Simulation summary

compound & symmetry & system & theory & result & experimental value \\
\hline
ZnMgO2 & Cm & under biaxial strain of -1.5% in the (001) plane & DFT-PBEsol & length of lattice vector a 11.54 angstrom; lattice parameter b 3.221 angstrom; c-axis lattice parameter 5.669 angstrom; mass per unit volume 4.324 g/cm³; mean nearest-neighbor separation 1.959 angstrom; minimum distance from O to its nearest neighbors 1.953 angstrom & - \\
Ti3TaSi4 & Pmmm & under biaxial strain of +3% in the (001) plane & DFT-r2SCAN & length of lattice vector a 3.687 angstrom; lattice parameter b 4.508 angstrom; c-axis lattice parameter 7.327 angstrom; mass per unit volume 5.957 g/cm³; mean nearest-neighbor separation 2.593 angstrom; minimum distance from Ta to its nearest neighbors 2.621 angstrom & - \\
In2TeS & Fmmm & external pressure of 2 GPa & DFT-PBEsol & length of lattice vector a 6.889 angstrom; lattice parameter b 11.02 angstrom; c-axis lattice parameter 10.93 angstrom; mass per unit volume 6.234 g/cm³; mean nearest-neighbor separation 2.780 angstrom; minimum distance from Te to its nearest neighbors 2.806 angstrom & - \\
AlGaIn2O6 & Cm & under uniaxial strain of -2.4% in the [100] direction & DFT-PBE & length of lattice vector a 12.03 angstrom; lattice parameter b 3.179 angstrom; c-axis lattice parameter 6.516 angstrom; mass per unit volume 5.850 g/cm³; mean nearest-neighbor separation 1.956 angstrom; minimum distance from In to its nearest neighbors 2.000 angstrom & - \\
rutile-type NiF2 & - & under uniaxial strain of +1.6% in the [110] direction & DFT-PBEsol & length of lattice vector a 4.677 angstrom; c-axis lattice parameter 3.020 angstrom; mass per unit volume 4.863 g/cm³; mean nearest-neighbor separation 1.992 angstrom; minimum distance from Ni to its nearest neighbors 1.984 angstrom; distance from nickel to the furthest atom in its first coordination sphere 2.012 angstrom & unstrained NiF2 (P42/mnm): a = 4.65, c = 3.084 Å (diffraction), density 4.72 g/cm³ (pycnometry in benzene) \\
ZnHgPI & Pmm2 & under biaxial strain of +1% in the (001) plane & DFT-PBEsol & length of lattice vector a 4.152 angstrom; lattice parameter b 4.472 angstrom; c-axis lattice parameter 6.100 angstrom; mass per unit volume 6.215 g/cm³; mean nearest-neighbor separation 2.473 angstrom; minimum distance from Zn to its nearest neighbors 2.329 angstrom & - \\
VFe4Li7O12 & C2 & - & PBE+U & length of lattice vector a 5.228 angstrom; lattice parameter b 8.694 angstrom; c-axis lattice parameter 9.606 angstrom; conventional unit-cell parameter β 98.10 deg & - \\
RuCo2PdSi8 & Pmmm & at 4 GPa & DFT-PBEsol & length of lattice vector a 3.738 angstrom; lattice parameter b 5.798 angstrom; c-axis lattice parameter 7.456 angstrom; mass per unit volume 5.652 g/cm³; mean nearest-neighbor separation 2.305 angstrom; minimum distance from Si to its nearest neighbors 2.261 angstrom & - \\
V2Ti2Si3Ge & Pm & under uniaxial strain of +1% in the [010] direction & DFT-r2SCAN & length of lattice vector a 4.900 angstrom; lattice parameter b 3.677 angstrom; c-axis lattice parameter 6.325 angstrom; mass per unit volume 5.167 g/cm³; mean nearest-neighbor separation 2.466 angstrom; minimum distance from Si to its nearest neighbors 2.367 angstrom & - \\
Mo3W & C2/m & under biaxial strain of -0.5% in the (010) plane & DFT-r2SCAN & length of lattice vector a 9.440 angstrom; lattice parameter b 4.482 angstrom; c-axis lattice parameter 6.289 angstrom; mass per unit volume 12.49 g/cm³; mean nearest-neighbor separation 2.722 angstrom; minimum distance from Mo to its nearest neighbors 2.722 angstrom & - \\
Al4C2Ge & R3m & - & rev-vdW-DF2 & length of lattice vector a 3.224 angstrom; c-axis lattice parameter 33.90 angstrom; mass per unit volume 3.341 g/cm³; mean nearest-neighbor separation 2.135 angstrom & - \\
Bi3Te2Se & P3m1 & - & PBE+D3(BJ) & length of lattice vector a 4.361 angstrom; c-axis lattice parameter 23.34 angstrom; mass per unit volume 8.306 g/cm³; mean nearest-neighbor separation 3.037 angstrom; minimum distance from Se to its nearest neighbors 2.911 angstrom; distance from selenium to the furthest atom in its first coordination sphere 2.928 angstrom & - \\
hexagonal perovskite NiRbCl3 & - & - & DFT-PBE & length of lattice vector a 7.111 angstrom; c-axis lattice parameter 5.977 angstrom; mass per unit volume 3.178 g/cm³; mean nearest-neighbor separation 2.643 angstrom; minimum distance from Ni to its nearest neighbors 2.414 angstrom; distance from nickel to the furthest atom in its first coordination sphere 2.414 angstrom & a = 6.95, c = 5.9 Å (298 K) \\
TaScC2 & R-3m & - & DFT-PBEsol & length of lattice vector a 3.170 angstrom; c-axis lattice parameter 15.77 angstrom; mass per unit volume 9.074 g/cm³; mean nearest-neighbor separation 2.232 angstrom; minimum distance from Ta to its nearest neighbors 2.210 angstrom; distance from tantalum to the furthest atom in its first coordination sphere 2.210 angstrom & - \\
LaLiSb2O7 & I-4m2 & - & DFT (LDA) & length of lattice vector a 3.874 angstrom; c-axis lattice parameter 19.35 angstrom; mass per unit volume 5.732 g/cm³; mean nearest-neighbor separation 2.022 angstrom & - \\
SiC3 & R3m & - & DFT-PBEsol & length of lattice vector a 2.821 angstrom; c-axis lattice parameter 14.03 angstrom; mass per unit volume 3.304 g/cm³; mean nearest-neighbor separation 1.640 angstrom; minimum distance from Si to its nearest neighbors 1.789 angstrom; distance from silicon to the furthest atom in its first coordination sphere 1.890 angstrom & - \\
MoSTe & P-3m1 & - & PBE+D3(BJ) & length of lattice vector a 3.320 angstrom; c-axis lattice parameter 12.93 angstrom; mass per unit volume 6.878 g/cm³; mean nearest-neighbor separation 2.515 angstrom & - \\
PdCoGe2 & P21 & under biaxial strain of -1% in the (001) plane & DFT-PBEsol & length of lattice vector a 4.712 angstrom; lattice parameter b 4.679 angstrom; c-axis lattice parameter 5.022 angstrom; mass per unit volume 9.318 g/cm³; mean nearest-neighbor separation 2.382 angstrom; minimum distance from Pd to its nearest neighbors 2.470 angstrom & - \\
SnSi5C6 & P3m1 & -2.4% biaxial strain in the (0001) plane & DFT-PBE & length of lattice vector a 3.100 angstrom; c-axis lattice parameter 15.76 angstrom; mass per unit volume 4.191 g/cm³; mean nearest-neighbor separation 1.898 angstrom; minimum distance from C to its nearest neighbors 1.841 angstrom; distance from carbon to the furthest atom in its first coordination sphere 2.041 angstrom & - \\
VFeBa2O6 & Pmm2 & - & DFT-PBEsol & length of lattice vector a 3.878 angstrom; lattice parameter b 8.051 angstrom; c-axis lattice parameter 3.983 angstrom; mass per unit volume 6.376 g/cm³; mean nearest-neighbor separation 2.042 angstrom; minimum distance from V to its nearest neighbors 1.718 angstrom & - \\
WP2 & Cmc21 & -1% uniaxial strain along [010] & DFT-PBE & length of lattice vector a 3.194 angstrom; lattice parameter b 11.10 angstrom; c-axis lattice parameter 5.016 angstrom; mass per unit volume 9.177 g/cm³; mean nearest-neighbor separation 2.272 angstrom; minimum distance from P to its nearest neighbors 2.165 angstrom & WP2 (beta, orthorhombic, Cmc21): a = 3.165, c = 4.973 Å (Cmc21 setting, on the paper's own axes); unstrained WP2 (MoP2 type, Cmc21): density 9.17 g/cm³ \\
Nb5Ta3N8 & Pm & - & DFT-PBEsol & length of lattice vector a 5.112 angstrom; lattice parameter b 5.530 angstrom; c-axis lattice parameter 5.911 angstrom; mass per unit volume 11.13 g/cm³; mean nearest-neighbor separation 2.185 angstrom; conventional unit-cell parameter β 90.01 deg & - \\
Ba3SrNb2O9 & P-3m1 & +1% uniaxial strain along [0001] & DFT-PBEsol & length of lattice vector a 5.901 angstrom; c-axis lattice parameter 7.736 angstrom; mass per unit volume 5.903 g/cm³; mean nearest-neighbor separation 2.162 angstrom; minimum distance from Sr to its nearest neighbors 2.394 angstrom; distance from strontium to the furthest atom in its first coordination sphere 2.394 angstrom & - \\
Nb3WO8 & Cmmm & -1% biaxial strain in the (010) plane & DFT-r2SCAN & length of lattice vector a 6.917 angstrom; lattice parameter b 7.044 angstrom; c-axis lattice parameter 5.641 angstrom; mass per unit volume 7.136 g/cm³; mean nearest-neighbor separation 1.990 angstrom; minimum distance from Nb to its nearest neighbors 1.990 angstrom & - \\
TlMgH3 & Pm-3m & - & DFT-PBE & length of lattice vector a 4.039 angstrom; mass per unit volume 5.840 g/cm³; mean nearest-neighbor separation 2.187 angstrom; minimum distance from Tl to its nearest neighbors 2.856 angstrom; distance from thallium to the furthest atom in its first coordination sphere 2.856 angstrom & - \\
ZrHfS4 & P-3m1 & under uniaxial strain of -1.5% in the [1-100] direction & PBE+D3(BJ) & length of lattice vector a 3.577 angstrom; c-axis lattice parameter 22.99 angstrom; mass per unit volume 5.138 g/cm³; mean nearest-neighbor separation 2.534 angstrom; minimum distance from Zr to its nearest neighbors 2.541 angstrom; distance from zirconium to the furthest atom in its first coordination sphere 2.553 angstrom & - \\
CdH2O2 & P-3m1 & - & r2SCAN+rVV10 & length of lattice vector a 3.511 angstrom; c-axis lattice parameter 4.551 angstrom; mass per unit volume 5.006 g/cm³; mean nearest-neighbor separation 1.238 angstrom; minimum distance from O to its nearest neighbors 0.969 angstrom; distance from oxygen to the furthest atom in its first coordination sphere 0.969 angstrom & a = 3.48, c = 4.67 Å (CdI2 type), density 4790 kg/m³ (trigonal, 288 K) \\
Ta3As5 & Pmmm & - & DFT-r2SCAN & length of lattice vector a 3.266 angstrom; lattice parameter b 4.468 angstrom; c-axis lattice parameter 9.348 angstrom; mass per unit volume 11.17 g/cm³; mean nearest-neighbor separation 2.723 angstrom; minimum distance from Ta to its nearest neighbors 2.642 angstrom & - \\
CdZnS2 & P3m1 & - & DFT-r2SCAN & length of lattice vector a 3.965 angstrom; c-axis lattice parameter 13.16 angstrom; mass per unit volume 4.483 g/cm³; mean nearest-neighbor separation 2.403 angstrom & - \\
Ni2OSBr2 & Pmm2 & - & rev-vdW-DF2 & length of lattice vector a 3.300 angstrom; lattice parameter b 4.270 angstrom; c-axis lattice parameter 7.874 angstrom; mass per unit volume 4.867 g/cm³; mean nearest-neighbor separation 2.213 angstrom & - \\
NbTiN2 & P2/m & under biaxial strain of +0.8% in the (001) plane & DFT (LDA) & length of lattice vector a 5.303 angstrom; lattice parameter b 3.029 angstrom; c-axis lattice parameter 7.324 angstrom; mass per unit volume 7.148 g/cm³; mean nearest-neighbor separation 2.113 angstrom; minimum distance from Ti to its nearest neighbors 2.082 angstrom & - \\
Zn2HgCdTe4 & Cm & under uniaxial strain of +1% in the [010] direction & DFT-PBE & length of lattice vector a 16.73 angstrom; lattice parameter b 4.561 angstrom; c-axis lattice parameter 7.814 angstrom; mass per unit volume 5.993 g/cm³; mean nearest-neighbor separation 2.732 angstrom; minimum distance from Cd to its nearest neighbors 2.846 angstrom & - \\